DFT-PBEsol predicts that TaMoFe$_{4}$ (#164) (remark: doubtful) has a bulk modulus of 251 GPa.
vdW-DF3-opt1 predicts that the (110) surface of TaPtZn2 (P4mm) (6.0 Å film) (remark: doubtful: it includes the strain energy of another functional's geometry) has a surface energy of 1.96 J/m2.
DFT-HSE06 predicts that cubic GeTe (Fm-3m) has a computed band gap of 0.45 eV. Experiment gives GeTe (distorted rock salt, R3m) a band gap of 0.6 eV.
DFT-HSE06 gives Co3Pt2Ni4 (C2/m) (remark: doubtful: it includes the strain energy of another functional's geometry) a formation energy of -0.20 eV/atom.
optB86b-vdW predicts that the (101) surface of BaCaSb (P4/nmm) (12.9 Å film) has a density of states within about 0.2 eV of the Fermi level of 1.013 states/eV per atom.
DFT-r2SCAN predicts that the Sb$_{Co}$ defect in hexagonal Co$_{3}$N (1-in-18 replacement) (remark: doubtful) has a lattice constant c of 4.300 Å, a mean distance from the doped site to its 2 nearest neighbours of 2.485 Å and a change in volume per atom of 6.213 %.
DFT-PBEsol gives a neutral Sr-on-Ir antisite in Sr2CeIrO6 (P21/c) (40-atom cell) a mean outward shift of the defect site's first shell of neighbours of 0.321 Å and a largest shift of a host atom of 0.502 Å.
DFT-PBEsol gives ZnSnGeO5 (C2/c) (remark: doubtful) a hole mass (harmonic mean over directions) of 1.541 m_e.
DFT-HSE06 predicts that the Va$_{As}$[0] defect in K$_{2}$AuAsS$_{4}$ (#11) (32 atoms per supercell) has a computed widest gap near the Fermi level of 1.579 eV and a computed gap between filled and empty levels of 0.000 eV.
DFT-HSE06 predicts that a neutral Mo-on-Zr antisite (site 2 of 2) in ZrMoN2 (R-3) (48-atom cell) has a density of states within about 0.4 eV of the Fermi level of 0.231 states/eV per atom.
DFT-PBEsol predicts that PdAuAl$_{4}$ (#123) has a density of states within about 0.2 eV of the Fermi level of 0.348 states/eV per atom, a shear modulus (Hill average) of 36.65 GPa, a Young's modulus (Hill average) of 99.54 GPa, an elastic constant C11 of 164.4 GPa, an elastic constant C12 of 84.86 GPa and an elastic constant C13 of 100.5 GPa.
DFT-HSE06 predicts that Sb4Te4Se3S (P1) (remark: doubtful: this method may have relaxed the cell to another structure than the given one) has a volume of 32.6 Å³/atom.
DFT-PBEsol predicts that BaSc$_{2}$As$_{2}$ (#139) has a lattice constant a of 4.391 Å, a lattice constant c of 13.36 Å, a density of 4.860 g/cm³, a mean distance to the nearest neighbour of 2.876 Å and a shortest distance between two atoms of 2.702 Å.
HISS predicts that CdAl$_{4}$P$_{4}$Se (#160) has a computed widest gap near the Fermi level of 2.580 eV and a computed gap between filled and empty levels of 2.580 eV.
DFT-PBEsol predicts that the Al$_{Sn}$ defect (next to 6 Se) in ordered Sn$_{0.4}$Ge$_{0.6}$S$_{0.2}$Se$_{0.8}$ (#8) (1-in-6 replacement) has a lattice constant a of 6.910 Å, a lattice constant b of 3.999 Å, a lattice constant c of 16.50 Å, a mean distance from the doped site to its 6 nearest neighbours of 2.680 Å and a change in volume per atom of -2.140 %.
SevenNet-l3i5 (machine-learned potential) predicts that WMo$_{4}$Al (#2) has a volume of 15.8 Å³/atom.
BLYP gives the Pd$_{8}$Si$_{2}$P (110) surface (#12) (7.7 Å thick film) a density of states within about 0.2 eV of the Fermi level of 0.398 states/eV per atom.
HSEsol predicts that the Xe$_{i}$[0] defect in NbCl$_{3}$Br (#12) (30 atoms per supercell) has a computed widest gap near the Fermi level of 1.739 eV and a computed gap between filled and empty levels of 1.739 eV.
DFT-PBEsol gives Pd substituting for Cu (next to 3 Ga and 6 La) in LaCuGa (P31m) (1 in 18) a substitution energy of -1.32 eV.
DFT-HSE06 predicts that the PdNi$_{2}$B (001) surface (#63) (6.6 Å thick film) has a computed band gap of 0.00 eV.
MACE-MPA-0 (machine-learned potential) predicts that Zr$_{2}$VCN$_{2}$ (#44) has a formation energy of -1.21 eV/atom.
DFT-HSE06 gives Ca$_{6}$Mg$_{2}$O (#225) a density of states within about 0.4 eV of the Fermi level of 0.589 states/eV per atom.
PET-OMat-S (machine-learned potential) predicts that a neutral Ru-on-Cu antisite in RuCo2Cu (I-4m2) (36-atom cell, from the pure elements) has a formation energy of -0.32 eV.
rev-vdW-DF2 predicts that the Sn$_{In}$ defect in CsPbInCl$_{6}$ (#149) (25% Sn doping) has a net spin moment of the cell of 1.003 μB and a largest spin moment on one atom of 0.316 μB.
DFT-PBEsol gives the ordered Mg$_{0.5}$Cd$_{0.5}$S$_{0.5}$Se$_{0.5}$ (100) surface (#31) (10.4 Å thick film) a surface energy of 0.43 J/m2.
DFT-PBEsol gives the Al$_{Ga}$[0] defect in RuGa$_{2}$Al$_{6}$ (#157) (27 atoms per supercell) a density of states within about 0.4 eV of the Fermi level of 0.297 states/eV per atom.
r2SCAN+D3(BJ) gives a two-dimensional crystal of NiNb$_{2}$S$_{4}$Se$_{2}$ (#12) (1 ML) a computed band gap of 0.00 eV.
DFT-PBEsol gives a neutral W vacancy (next to 4 Mo and 4 Ta) in TaW4Mo3 (Pmmm) (32-atom cell) a density of states within about 0.4 eV of the Fermi level of 0.522 states/eV per atom.
MACE-MPA-0 (machine-learned potential) gives NiAuSn6 (C2/m) (remark: without LO-TO splitting) a highest zone-center phonon of 229 cm-1.
DFT-PBEsol gives a (100)-oriented film of CdCoOS (thickness: approx. 11 Å, indexing: ordered cell, substitution: Ca for outermost Cd) (remark: doubtful: the cells may differ in a second way, such as a distortion that only some of them made, so their differences needn't come from the stated change) a density of states within about 0.2 eV of the Fermi level of 0.445 states/eV per atom, a spin polarisation near the Fermi level of -84.26 % and a largest spin moment on one atom of 2.198 μB.
r2SCAN+rVV10 predicts that the Ti$_{Ga}$ defect in VGaO$_{3}$ (#194) (1-in-8 replacement) has a net spin moment of the cell of 17 μB and a largest spin moment on one atom of 1.824 μB.
DFT-r2SCAN gives the Hf$_{Y}$ defect in CrB-type YSi (#63) (1-in-16 replacement) a density of states within about 0.4 eV of the Fermi level of 0.480 states/eV per atom.